Computed values

Task: estimate the PET-MAD-S 1.6 (machine-learned potential) result for Ta4WC5 (R-3m).
Answer: formation enthalpy -0.54 eV/atom

Task: estimate the DFT-PBE result for rock-salt zirconium mononitride.
Answer: average volume per atom 12.3 Å³/atom
Experimentally, it has a volume of 11.99 Å³/atom (diffraction).

Task: estimate the PET-OMat-S (machine-learned potential) result for IrRu<sub>2</sub>VO<sub>8</sub> (No. 35).
Answer: average volume per atom 10.7 Å³/atom

Q: What does DFT (LDA) give for Cu<sub>5</sub>Ni<sub>2</sub> (No. 166)?
A: The computed E<sub>gap</sub> is 0.00 eV.